{"formula": "Fe3Hf4Rh", "sg": "No. 123", "xc": "HSE", "magnetic moment per atom [μB/atom]": 0.58}
{"formula": "Co3IrTaTi", "sg": "No. 160", "xc": "GGA-PBEsol", "magnetic moment per atom [μB/atom]": 0.15}
{"formula": "Fe2Ge4La3", "sg": "No. 12", "xc": "GGA-PBEsol", "magnetic moment per atom [μB/atom]": 0.08}
{"formula": "TaMnRhPt", "sg": "Pmmm", "case": "spins up-up-down", "xc": "DFT-LDA", "magnetic moment per atom [μB/atom]": 0.20}
{"formula": "fluorite-type americium(IV) oxide", "xc": "LDA+U", "magnetic moment per atom [μB/atom]": 1.67}
{"formula": "MnRh3Sc2", "sg": "No. 164", "xc": "r²SCAN", "magnetic moment per atom [μB/atom]": 0.76}
{"formula": "CoFe2Ge", "sg": "No. 123", "xc": "r²SCAN", "magnetic moment per atom [μB/atom]": 1.83, "measured": "CoFe2Ge (F-43m): saturation moment per atom = 1.35 μB (polycrystal, 5 K, SQUID magnetometry at 5 T)"}
{"formula": "Fe2Lu", "sg": "No. 227", "xc": "GGA-PBEsol", "magnetic moment per atom [μB/atom]": 0.93, "measured": "saturation moment per atom = 0.99 μB (C15)"}
{"formula": "Fe3In", "sg": "No. 194", "case": "up-up-down magnetic order", "xc": "DFT-LDA", "magnetic moment per atom [μB/atom]": 0.30}
{"formula": "FeNi9Zn2", "sg": "No. 123", "case": "5 GPa", "xc": "GGA-PBEsol", "magnetic moment per atom [μB/atom]": 0.50}
{"formula": "PrRbS2", "sg": "No. 166", "case": "-0.75% biaxial strain parallel to (0001)", "xc": "DFT-LDA", "magnetic moment per atom [μB/atom]": 0.50}
{"formula": "antiperovskite tetracobalt nitride", "case": "-2% axial strain in the [001] direction", "xc": "HSE", "magnetic moment per atom [μB/atom]": 1.38}